DFT results

compound	space group	case	expt.	theory	result
orthorhombic N	C222₁, No. 20	at p = 2 GPa	N2 (Pa-3): optical gap 8.5 eV (film, 6 K, VUV absorption)	rev-vdW-DF2	calculated smallest direct gap 6.890 eV
BaAl2HfO6	R32	-	-	HSE06	calculated smallest direct gap 4.838 eV; hole mass (harmonic mean over directions) 1.000 m_e
tetragonal HgI	I4/mmm, No. 139	(001) plane strained biaxially by -3%, remaining dimensions unchanged	-	evGW0@r2SCAN	calculated smallest direct gap 3.097 eV
K2NiF4-type Ca₂GeO₄	I4/mmm, No. 139	+0.5% strain applied along the [110] axis	-	LC-ωPBE	calculated smallest direct gap 11.25 eV
orthorhombic C₃H₂₀N₄S₁₀	Fmm2, No. 42	-	-	vdW-DF2	calculated smallest direct gap 1.450 eV
triclinic C₆H₂B₂Cl₂Se₄	P1̄, No. 2	-3% (001) biaxial strain	-	HSE06+D3(BJ)	calculated smallest direct gap 3.841 eV
monoclinic RuFeP₄	P2/m, No. 10	+2% (001) biaxial strain	-	r2SCAN	calculated smallest direct gap 0.653 eV
trigonal CsKTeSe	P3m1, No. 156	-1.2% strain applied along the [112̄0] axis	-	SCAN	calculated smallest direct gap 1.175 eV